Task: estimate the rVV10 result for RhSi (space group #14).
Answer: a 4.631 Å, length of lattice vector b 4.619 Å, c lattice constant 5.681 Å and angle β between lattice vectors a and c 114.40 degrees
Experiment gives RhSi (P21/c) a = 4.588, b = 4.568, c = 5.535 Å (on the paper's own axes).

Task: estimate the SCAN result for Cr (space group #229).
Answer: a 2.925 Å
In experiments on it, a = 2.879 Å (bcc, 293 K).

Q: What does LAK give for Tl3AsS4 (space group Pnma)?
A: The a is 9.216 Å, the length of lattice vector b is 11.307 Å and the c lattice constant is 9.430 Å.
Experimentally, it has a = 8.894, b = 10.855, c = 9.079 Å (diffraction, on the paper's own axes).

Q: What does r²SCANh give for MgBr2 (space group #164)?
A: The a is 3.853 Å and the c lattice constant is 6.520 Å.
Experiment gives MgBr2 (P-3m1) a = 3.815 Å (CdI2 type).